First-principles data

Within r2SCAN+rVV10, monoclinic In6Se7Te2 (space group Cm) is found to have a volume of 29.1 Å3/atom. Within r2SCAN+U, Tl3Mn5O14 (space group R-3m) is found to have a volume of 10.7 Å3/atom. cubic Ca2H6Re (space group Fm-3m) was studied in DFT-r2SCAN, where its volume equals 10.9 Å3/atom. Within DFT-r2SCAN, tetragonal GaIn2Li (space group P4/mmm) is found to have a volume of 20.6 Å3/atom. Within r2SCAN+rVV10, tetragonal Cu2NaSe4Ta (space group P-42m) is found to have a volume of 27.8 Å3/atom. MgBeB4 (space group Cmmm) was studied in DFT-r2SCAN, where its volume equals 8.3 Å3/atom. Within optB86b-vdW, monoclinic Se5Te (space group P2) is found to have a volume of 26.5 Å3/atom. Within optB86b-vdW, hexagonal HgRbSb (space group P63/mmc) is found to have a volume of 36.7 Å3/atom. Sr2CrSbO6 (space group C2/m) was studied in r2SCAN+U, where its volume equals 12.2 Å3/atom. Within r2SCAN+rVV10, orthorhombic AsLaSe (space group Pnma) is found to have a volume of 25.5 Å3/atom. When PbO2 (Pbcn) is measured, the volume is 13.49 Å³/atom (diffraction). Within r2SCAN+rVV10, α-lead dioxide (space group Pbcn) is found to have a volume of 13.5 Å3/atom. trigonal BiLiTe2 (space group P-3m1) was studied in rev-vdW-DF2, where its volume equals 29.3 Å3/atom. Within r2SCAN+rVV10, tetragonal Li2MgSe4Sn (space group I-42m) is found to have a volume of 25.2 Å3/atom. Experiment gives LaPd5 (P6/mmm) a volume of 17.97 Å³/atom (diffraction). orthorhombic LaPd5 (space group Cmmm) was studied in DFT-r2SCAN, where its volume equals 17.4 Å3/atom. Within DFT-PBEsol, rhombohedral SbTeTh2 (space group R-3m) is found to have a volume of 30.8 Å3/atom. trigonal Ge2SnTe3 (space group P3m1) was studied in rev-vdW-DF2, where its volume equals 29.1 Å3/atom. hexagonal Bi2RuTi3Zr3 (space group P-62m) was studied in DFT-r2SCAN, where its volume equals 20.8 Å3/atom. monoclinic AgLiO8S2 (space group P21/c) was studied in DFT-r2SCAN, where its volume equals 12.4 Å3/atom. triclinic Cl11Ge4Li3 (space group P-1) was studied in DFT-r2SCAN, where its volume equals 25.0 Å3/atom. Within DFT-r2SCAN, cubic Br6Cs2CuLa (space group Fm-3m) is found to have a volume of 35.2 Å3/atom. Within DFT-r2SCAN, orthorhombic CaCd2Ni (space group Cmcm) is found to have a volume of 20.7 Å3/atom. Within DFT-HSE06, NiAs-type barium oxide is found to have a volume of 21.0 Å3/atom. trigonal selenium disulfide (SeS2) (space group P-3m1) was studied in rev-vdW-DF2, where its volume equals 21.0 Å3/atom. tetragonal CaPbTl2 (space group P4mm) was studied in DFT-r2SCAN, where its volume equals 28.6 Å3/atom.